Compound & Space group & Case & Functional & Theoretical electronic band gap [eV] & experimental value \\
\hline
monoclinic C16H11BrO & P21/c & under an applied pressure of 3 GPa & DD-r²SCANH & 3.3 & - \\
BaRuO3 & P63mc & +3% biaxial strain in the (10-10) plane & SOGGA & 0.0 & - \\
orthorhombic Pt3Ag5 & Cmmm & sheared by +2.25% between the [100] and [010] axes & HSE06 & 0.0 & - \\
R-phase bismuth ferrite & - & sheared by +1.8% between the [1-100] and [11-20] axes & r2SCAN & 1.9 & - \\
tetragonal ordered Zr0.5Ti0.5GeSe & P4mm & - & revTPSS & 0.0 & - \\
Na2CdBr4 & Cmmm & -1.5% uniaxial strain along [001] & LDA & 3.0 & - \\
thortveitite-type lutetium pyrosilicate & - & - & BLYP+D3 & 4.7 & optical gap = 7.15 eV (10 K, exciton peak in synchrotron VUV luminescence excitation) \\
tetragonal ordered K0.25Rb0.75LiTe & I4mm & (001) plane strained biaxially by -0.5% & HSE06 & 3.1 & - \\
tetragonal Cu5Zn4Ga & P4/mmm & - & PBEsol & 0.0 & - \\
tetragonal Sr2RhH5 & I4mm & - & PBE0 & 1.8 & - \\
TiSnTeS3 & - & ultrathin sheet, fixed ZrSnTeS3 cell & r2SCAN & 0.0 & - \\
monoclinic Cs2Ag2ZrSe4 & C2 & - & LC-ωPBE & 5.4 & - \\